DFT results

Q: What does DFT-PBE give for LiNbO3-type ZnGeO3 (space group R3c) (remark: doubtful: it includes the strain energy of another functional's geometry)?
A: The heat of formation is -1.45 eV per atom.

Q: What does MACE-MPA-0 (machine-learned potential) give for trigonal B6N3As2P (space group P31m, trigonal)?
A: The V/N is 9.7 Å³/atom.

Task: estimate the DFT-PBEsol result for B2 CsCl.
Answer: lattice parameter along the a axis 4.063 angstrom
Experimentally, CsCl (Pm-3m) has a = 4.115 Å (CsCl type).

Q: What does HSE06@PBE give for the orthorhombic PbSnO2 (110) surface (space group Imma, orthorhombic) (film thickness 5.9 Å)?
A: The calculated bandgap energy is 1.87 eV.

Q: What does DFT (LDA) give for cubic Sr2ZrTiO6 (space group Fm-3m, cubic)?
A: The V/N is 12.6 Å³/atom.

Q: What does PBE0@PBE give for the (0001) surface of α-quartz SiO2 (space group P3221) (9.1 Å film)?
A: The EA is 3.74 eV.
Experimentally, SiO2 (amorphous) has an electron affinity of 0.9 eV (300 K, approximate).

Q: What does DFT (LDA) give for the cubic CsKO (110) surface (space group F-43m, cubic) (film thickness 9.3 Å)?
A: The nearest-neighbor distance averaged over all atoms is 2.593 angstrom, the vertical distance between the film's topmost and bottommost nuclei is 7.947 angstrom and the shortest interatomic contact is 2.477 angstrom.

Task: estimate the HSE06@PBE result for wurtzite BP.
Answer: calculated minimum direct band gap 3.592 eV
In experiments on BP (F-43m), the smallest direct gap is 4.25 eV (film, photo- and electroreflectance).

Task: estimate the DFT-PBE result for LiC (space group Immm) (under -1.5% of biaxial strain in the (100) plane).
Answer: calculated max. energy gap near E_F 3.328 eV and calculated HOMO-LUMO energy gap ΔE_HL 3.328 eV

Task: estimate the DFT-PBEsol result for the tetragonal ZrTi2N3 (110) surface (space group I4/mmm, tetragonal) (film thickness 4.4 Å).
Answer: DOS near E_F (about ±0.2 eV) 0.507 states/eV per atom

Q: What does DFT-PBEsol give for an isolated sheet of BiSb3TeSe5?
A: The EA is 4.92 eV.

Task: estimate the PET-OMat-S (machine-learned potential) result for a neutral Pt vacancy (next to 12 Pt) in cubic Pt7Au (space group Fm-3m, cubic) (32-atom simulation cell, Au-rich chemical potentials).
Answer: ΔE_f 1.22 eV

Task: estimate the DFT (LDA) result for a neutral Cd vacancy (site 4 of 6) in Cd6SSe5 (space group Cm) (24-atom cell, from the pure elements) (remark: doubtful).
Answer: ΔE_f 3.37 eV

Q: What does PBE+D3(BJ) give for monoclinic LuNbSe6 (space group Pm, monoclinic)?
A: The V/N is 22.2 Å³/atom.

Task: estimate the DFT-PBEsol result for a Mo substitutional on Hf (next to 2 C and 4 N) in tetragonal TiHf2C2N (space group I4mm, tetragonal) (substituted fraction x = 1/10).
Answer: lattice parameter along the a axis 3.160 angstrom, c 13.40 angstrom, average nearest-neighbor distance at the 6-coordinate dopant site 2.248 angstrom and ΔV_atom/V_atom -1.190 %

Q: What does DFT-PBEsol give for a (110) film of RuIr (about 8 Å thick ({100} on the underlying cubic axes))?
A: The lattice parameter along the a axis is 3.790 angstrom, the b-axis length is 3.802 angstrom, the nearest-neighbor distance averaged over all atoms is 2.579 angstrom and the thickness excluding van der Waals radii is 5.542 angstrom.